Calculated properties

HISS run on tetragonal Ni8MoV [P4/m] finished: volume per atom = 10.8 Å³ per atom
GFN1-xTB (tight binding) run on monoclinic GaAl3In2P6 [Cm] finished: volume per atom = 23.6 Å³ per atom
DFT (LDA) run on cubic Ag3AsO4 [P-43n] finished: volume per atom = 13.6 Å³ per atom; vs expt.: volume = 14.31 Å³/atom (diffraction)
DFT-PBEsol run on hexagonal Sn3NiRu2Sc3 [P-62m] finished: volume per atom = 17.7 Å³ per atom